Computed values

With DFT-HSE06, we obtain for shandite (Ni3Pb2S2) a calculated band gap of 0.0 eV.

Calculations on a (0001)-oriented slab of scandium oxide (about 7 Å thick) with HSE03 yield a calculated band gap of 6.4 eV.

With DFT-HSE06, we obtain for O6PbSnTiZr [Imm2] a calculated band gap of 2.8 eV.

Calculations on c-boron nitride(110) surface (16.7 Å film) with DFT (LDA) yield a calculated band gap of 2.4 eV. Measurements on bulk BN (zincblende, F-43m) find a band gap of 6.22 eV.

Calculations on Cl8Li5MnNa [Immm] with DFT-PBE yield a calculated band gap of 2.3 eV.

With PBE+D3(BJ), we obtain for Na2BaSnO4 [P-1] a calculated band gap of 1.5 eV.

With HSE06@PBE, we obtain for AlGeHSr [P3m1] a calculated band gap of 1.1 eV.

With HSE06@PBE, we obtain for strontium magnesium tungstate [I4/m] a calculated band gap of 4.8 eV. In experiments on Sr2MgWO6 (I4/m), the optical gap is 3.6 eV (at room temperature, from the onset of optical absorption).

Calculations on ordered Cd0.5Hg0.5S [P3m1] with DFT (LDA) yield a calculated band gap of 0.2 eV.

Calculations on CuAu-type BiLi(110) surface (11.8 Å film) with DFT-PBE yield a calculated band gap of 0.0 eV. In experiments on bulk BiLi (α, L1_0, P4/mmm), the band gap is 0 eV (a metal, no gap).

Calculations on Pb4SSe2Te(100) surface [I4/mmm] (6.2 Å film) with r²SCAN+rVV10 yield a calculated band gap of 1.3 eV.

Calculations on a (11-20) film of AuAg (about 7 Å thick) with DFT-PBEsol yield a calculated band gap of 0.0 eV.

Calculations on the (0001) surface of α-quartz GeO2 [P3121] (7.7 Å film) with HSEsol yield a calculated band gap of 4.2 eV. Experiment gives bulk GeO2 (hexagonal, quartz type, P3121) a band gap of 6.6 eV.

With DFT-PBE, we obtain for the (0001) surface of HfNi3 [P63/mmc] (12.9 Å film) a calculated band gap of 0.0 eV.

With PBE+D3, we obtain for the (0001) face of quartz (silica) [P3_121] (9.2 Å film) a calculated band gap of 3.7 eV. As measured, bulk SiO2 (quartz, P3121) has a band gap of 9.0 eV (approximate).

Calculations on ordered Ge0.5Si0.5O2(110) surface [C222_1] (5.1 Å film) with vdW-DF-cx yield a calculated band gap of 4.1 eV.